First-principles data

Zr2Ni2Cu (space group C2/c, monoclinic) | r2SCAN | density ρ 7.854 g/cm3 | average distance from each atom to its closest neighbor 2.500 Å | lattice parameter along the a axis 8.800 Å | length of lattice vector b 5.119 Å | lattice constant c 7.138 Å | angle between the a and c axes of the conventional cell 107.1 °
Zn2Hg2SeTe3 (space group Cm, monoclinic) | MACE-MPA-0 (machine-learned potential) | ΔHf -0.3 eV per atom
BaSrTaNbO6 (space group F-43m, cubic) | PBEsol | DOS within ~0.2 eV of EF 0.253 states/eV per atom | arithmetic mean of the Voigt and Reuss shear moduli 90.63 GPa | VRH Young's modulus 234.8 GPa | elastic stiffness c11 375.3 GPa | elastic stiffness c12 99.63 GPa | elastic stiffness c44 68.03 GPa
BaFePtO6 (space group P-31c, trigonal), treated as non-magnetic | rSCAN (remark: doubtful: it includes the strain energy of another functional's geometry) | energy relative to the ferromagnetically initialized state 879.6 meV per Fe atom
carbon dioxide (CO2) (space group P4_2/mnm, tetragonal) | HSE06 | calculated Eg 1.8 eV
U2AsN2 (space group P-3m1, trigonal) | SevenNet-0 (machine-learned potential) | elastic stiffness c44 55.99 GPa | Poisson's ratio νH in the Hill approximation 0.322 | longitudinal wave speed cL in a polycrystal 4.210 km/s | polycrystalline transverse sound velocity 2.156 km/s | θD from the mean sound velocity 278.5 K
BaFe4O7 (space group P63/m) | r2SCAN (remark: not the ground state) | mean atomic volume 13 Å^3/atom [experimental value: volume 13.27 Å³/atom (diffraction)]
HfVSb (space group I4/mmm, tetragonal), (110) in-plane biaxial strain of +0.5% | r2SCAN | lattice parameter along the a axis 4.051 Å | lattice constant c 14.13 Å | density ρ 10.06 g/cm3 | average distance from each atom to its closest neighbor 2.805 Å | d_min(Sb–first shell) 2.771 Å | distance from antimony to the furthest atom in its first coordination sphere 2.939 Å
vanadium(IV) carbide (VC) (space group P-6m2, hexagonal) | PBEsol+DMFT | highest long-lived on-site d-electron moment in the paramagnetic (PM) phase 0.266 Bohr magnetons | maximum instantaneous local moment of a d shell 1.744 Bohr magnetons | quasiparticle mass enhancement 1/Z 1.258
lead monotelluride (PbTe) (space group P6_3/mmc, hexagonal), -1% [0001] uniaxial strain | WC | mean atomic volume 34 Å^3/atom [experimental value: unstrained PbTe (Fm-3m): volume 29.18 Å³/atom (diffraction)]
CsRb2CdF5 (space group Immm, orthorhombic) | LDA (VWN) | calculated Eg 4.0 eV
RuCu3Al8 (space group C222, orthorhombic), (010) in-plane biaxial strain of +3.6%, no out-of-plane cell relaxation | r2SCAN | DOS within ~0.4 eV of EF 0.401 states/eV per atom | average in-plane stress (σxx + σyy)/2 (tensile > 0) 7.472 GPa
Hg3SSe2 (space group P3m1), +2% uniaxial strain along [0001] | Stillinger-Weber (force field) | strain energy per atom 2.174 meV per atom | uniaxial normal stress (compression negative) 1.299 GPa
ordered Ga0.4Al0.6P (space group Cm, monoclinic) | HSE06 | density ρ 3.053 g/cm3 | average distance from each atom to its closest neighbor 2.366 Å | lattice parameter along the a axis 12.82 Å | length of lattice vector b 3.865 Å | lattice constant c 9.467 Å | angle between the a and c axes of the conventional cell 119.5 °
Pt3Ni3GeSi2 (space group I-4m2, tetragonal) | MACE-MPA-0 (machine-learned potential) | elastic stiffness c44 45.72 GPa | Poisson's ratio νH in the Hill approximation 0.392 | longitudinal wave speed cL in a polycrystal 4.407 km/s | polycrystalline transverse sound velocity 1.858 km/s | θD from the mean sound velocity 255.7 K
LaIrPtSi2 (space group P4/nmm) | LDA | DOS within ~0.2 eV of EF 0.365 states/eV per atom
LaNbP2 (space group R-3m, rhombohedral) | r2SCAN-L | ΔHf -1.2 eV per atom
Pb3Hg3S2Te4 (space group P3m1, trigonal) | PET-MAD-S 1.6 (machine-learned potential) | ΔHf -0.3 eV per atom
Ag2InCl5 (space group Cmcm) | SevenNet-0 (machine-learned potential) | bulk modulus B0 18 GPa
C4H12F4O2Se2Sn2 (space group P-1, triclinic), under an applied pressure of 0.5 GPa | PET-OMat-S+D3(BJ) (machine-learned potential) | mean atomic volume 12 Å^3/atom
TiTa15 (space group Pm-3m, cubic) | PBEsol | mean atomic volume 18 Å^3/atom
BaSrAl4Se4Te4 (space group C222, orthorhombic) | PET-MAD-S 1.6 (machine-learned potential) | arithmetic mean of the Voigt and Reuss shear moduli 12.37 GPa | VRH Young's modulus 32.18 GPa | Poisson's ratio νH in the Hill approximation 0.301 | longitudinal wave speed cL in a polycrystal 3.169 km/s | polycrystalline transverse sound velocity 1.690 km/s | θD from the mean sound velocity 177.5 K
Nb3Mo2Al (space group P4/mmm) | MACE-MPA-0 (machine-learned potential) (remark: without LO-TO splitting) | highest-frequency Γ mode without LO–TO splitting 293 cm-1
CsRbAgBi (space group Ama2, orthorhombic) | PET-MAD-S 1.6 (machine-learned potential) | ΔHf -0.4 eV per atom
Hf2Zr2CN3 (space group P3m1, trigonal), (0001) in-plane biaxial strain of +1.5% | r2SCAN | strain along the (0001) plane normal -0.515 %
MnRuRhGa (space group R3m, rhombohedral), under an applied pressure of 3 GPa | PBEsol+DMFT | highest long-lived on-site d-electron moment in the paramagnetic (PM) phase 3.320 Bohr magnetons | maximum instantaneous local moment of a d shell 3.544 Bohr magnetons
Mo6InSi (space group P4/mmm) | MS0 | ΔHf 0.2 eV per atom
C4H24Cl2N8NiO8S4 (space group P-1, triclinic) | HSE06 | calculated Eg 4.9 eV
Hf3Zr2RuN6 (space group P3m1, trigonal) | PBEsol | calculated Eg 0.0 eV
RuFe2AlC (space group P4/mmm, tetragonal), ↑↑ spin arrangement | LDA | DOS within ~0.4 eV of EF 0.964 states/eV per atom | spin polarization around the Fermi energy -32.74 % | largest local spin magnetic moment μ_spin 0.633 Bohr magnetons
Au2In4Sn (space group I4mm, tetragonal), -1.2% [001] uniaxial strain | PBEsol | mean atomic volume 23 Å^3/atom
Ag5FCl4 (space group I4/mmm), -1.2% biaxial strain in the (001) plane | PET-OMAD-S (machine-learned potential) | strain energy per atom 1.148 meV per atom | average in-plane stress (σxx + σyy)/2 (tensile > 0) -0.779 GPa